First-principles data

PBEsol predicts that tetragonal RbCuO in #139 (lattice parameters set to KCuO values) has an avg. NN distance rNN of 2.121 angstrom and an average Rb-site bond length (4 nearest neighbors) of 2.747 angstrom. PBE gives monoclinic SnPtCo2O4 in #12 (under biaxial strain of +1.6% in the (001) plane, other dimensions fixed) a N(E) within ~0.2 eV of EF of 0.249 states/eV per atom. MS2 gives ScIn2Al2N5 in R3m a cell volume per atom of 13 Å³ per atom. mBJ predicts that cristobalite-type BPO4 in I-4 (-1.6% biaxial strain in the (001) plane) has a calculated energy gap of 10.2 eV. PBEsol predicts that calcite (CaCO3) (remark: without LO-TO splitting) has a highest Γ-point phonon frequency of 1432 cm-1. Experiment gives CaCO3 (calcite, R-3c) a highest zone-centre phonon of 1440 cm⁻¹ (powder, film, micro-Raman). Stillinger-Weber (force field) predicts that rhombohedral ordered Hg0.5Zn0.5S0.5Te0.5 in #160 has a cell volume per atom of 26 Å³ per atom. PBE+D3(BJ) gives PVSe2Te2 in P2/m a theoretical density of 6.116 g cm⁻³, an avg. NN distance rNN of 2.545 angstrom, a cell length a of 5.937 angstrom, a lattice parameter b of 3.433 angstrom, a length of lattice vector c of 6.602 angstrom and a lattice parameter β (conventional cell) of 92.57 °. PBE predicts that L12 Ni3Fe in #221 has a bulk elastic modulus of 195 GPa. r2SCAN gives orthorhombic ordered Zr0.25Ti0.75Si in #36 a longest Zr–neighbour distance in the first coordination sphere of 2.849 angstrom. PBE predicts that cubic RuSi2 in #225 (lattice parameters set to NiSi2 values) has a N(E) within ~0.2 eV of EF of 0.634 states/eV per atom, an avg. Fermi velocity vF of 6.326 10⁵ m/s, an elastic stiffness c11 of 261.3 GPa, an elastic stiffness c12 of 294.3 GPa and an elastic stiffness c44 of -34.26 GPa. PBE predicts that trigonal RuCoPtSi6 in #156 has a theoretical density of 6.557 g cm⁻³, an avg. NN distance rNN of 2.365 angstrom, a cell length a of 3.851 angstrom, a length of lattice vector c of 10.32 angstrom and an average Pt-site bond length (8 nearest neighbors) of 2.523 angstrom. PBE gives zinc-blende CdS a calculated energy gap of 1.0 eV. Experimentally, it has a band gap of 2.5 eV (cubic, direct). PET-OMAD-S (machine-learned potential) gives monoclinic Sn3GeSi8 in #8 (-1% [010] uniaxial strain) a cell volume per atom of 23 Å³ per atom. PBE+U predicts that tetragonal EuIr4C4 in #137 has a cell length a of 5.092 angstrom and a length of lattice vector c of 10.51 angstrom. PBEsol gives half-Heusler LiInSn (remark: without LO-TO splitting) a highest Γ-point phonon frequency of 248 cm-1. r2SCAN gives hexagonal LiAu2 in #191 a N(E) within ~0.2 eV of EF of 0.249 states/eV per atom and an avg. Fermi velocity vF of 12.31 10⁵ m/s. PBEsol gives Ti3Al5 in Pmmm (-2% uniaxial strain along [100]) a cell volume per atom of 16 Å³ per atom. PBE+D3(BJ) predicts that monoclinic InSe (remark: without LO-TO splitting) has a highest Γ-point phonon frequency of 212 cm-1. In experiments on InSe (γ (3R), R3m), the highest zone-centre phonon is 225 cm⁻¹ (single crystal, A1 nonpolar mode, Raman scattering). PBE+D3(BJ) gives trigonal VReS2Se2 in #156 a ΔEf of -0.6 eV per atom. rVV10 predicts that an isolated sheet of GeSb2Se2Te2 (uniaxial strain of +1.5% parallel to the shortest primitive vector, no Poisson relaxation) has an E_strain of 1.201 meV per atom and a uniaxial stress (tension positive) of 1.187 N/m. PBEsol gives trigonal Co3Cu4Ga in #156 a cell volume per atom of 11 Å³ per atom. PBE gives TiAl2 in Cmmm a softest optical mode frequency at q = 0 (negative if unstable) of 213.0 cm-1. PBE+D3(BJ) predicts that trigonal ordered In0.75Ga0.25Te0.25Se0.75 in #156 (external pressure of 1 GPa) has a softest optical mode frequency at q = 0 (negative if unstable) of 19.14 cm-1. PET-OMAD-S (machine-learned potential) gives orthorhombic Al4P2BiSb in #25 a ΔEf of -0.2 eV per atom.